Computed values

formula & space group & system & experiment & functional & remark & result \\
\hline
TaW3 & Pm-3n & -1% biaxial strain in the (110) plane & - & EAM (force field) & - & energy relative to the unstrained structure 4.980 meV/atom; direction-averaged in-plane stress σ$_{ip}$ (positive for tension) -4.811 GPa \\
Ti2ZrVSi4 & Pmmm & - & - & r²SCAN & - & near-Fermi-level density of states (DOS, window half-width ≈ 0.2 eV) 0.525 states/eV per atom \\
rhombohedral Al$_2$TeSe & No. 160 & - & - & HSE & - & theoretical minimum direct band gap 1.950 eV \\
orthorhombic GaInCu$_2$O$_4$ & No. 58 & -1% biaxial strain in the (100) plane & - & GGA-PBE & doubtful & directionally averaged hole effective mass (harmonic mean) 2.856 m_0 \\
MoTaSe$_4$ & - & isolated sheet, +3% uniaxial strain in its plane, at right angles to a shortest lattice vector, other dimensions held & - & GGA-PBE & - & lowest zone-center optical phonon frequency (negative if imaginary) 88.02 cm-1 \\
tetragonal Co$_6$WAl & No. 123 & - & - & PET-OMat-S (machine-learned potential) & - & lowest zone-center optical phonon frequency (negative if imaginary) 142.7 cm-1 \\
monoclinic AlGaLu$_2$O$_6$ & No. 8 & - & - & GGA-PBE & - & formation energy per atom -2.79 eV per atom \\
tetragonal CuLaBaBO$_5$ & No. 100 & - & a = 5.574, c = 7.505 Å (diffraction) & r²SCAN & - & a 5.558 Å; cell parameter along the c axis 7.556 Å; calculated density 6.125 g/cm³; mean nearest-neighbour distance 1.859 Å; minimum first-shell distance around O 1.383 Å; longest O–neighbour distance in the first coordination sphere 1.984 Å \\